Computed values

HfTe (No. 109)
functional: SOGGA11
remark: without LO-TO splitting
ω_max(Γ): 174 1/cm

Cu₃Si (tricopper silicide) (No. 10), at the lattice parameters of Pt₃Si
functional: HSE06
DOS within ~0.4 eV of EF: 0.281 states/eV per atom

CoAu₂AgIn (No. 156)
functional: HSE06
calculated bandgap: 0.00 eV

Cs₂CaH₂F₂ (No. 139), pressure: 1 GPa
functional: PBEsol
remark: without LO-TO splitting
ω_max(Γ): 964 1/cm

In₂Al₂N₃P (No. 25)
functional: TM
formation enthalpy: -0.44 eV atom⁻¹

Nb₃TiCN₃ (No. 99)
functional: r2SCAN+SOC
DOS within ~0.2 eV of EF: 0.435 states/eV per atom

BaSrCa2Cu (P4/mmm)
functional: rMS-RPBEl
DOS within ~0.2 eV of EF: 1.006 states/eV per atom

SiGe (Amm2), +3% shear strain between [100] and [001]
functional: PBEsol
remark: without LO-TO splitting
ω_max(Γ): 474 1/cm
lab value: Si0.5Ge0.5 (diamond-type random alloy, Fd-3m): highest zone-centre phonon = 490 cm⁻¹ (film, 300 K, Raman scattering)

Fe₃Co₄Ge (No. 123), pressure: 8 GPa
functional: LDA (VWN)
DOS within ~0.2 eV of EF: 0.942 states/eV per atom
spin polarization ratio near the Fermi energy: -58.76 %
maximum local spin moment: 2.715 μ_B

Fe2Pt2Al (C2/m)
functional: PBEsol
bulk elastic modulus: 204 GPa

Sn₇C (No. 6), strained +5.4% in shear between [001] and [010]
functional: r2SCAN
lowest Γ-point phonon frequency excluding acoustic modes (imaginary reported as negative): 27.05 1/cm

CV₂ (No. 164), under uniaxial strain of -2.4% in the [112̄0] direction
functional: HSE06
remark: without LO-TO splitting
ω_max(Γ): 741 1/cm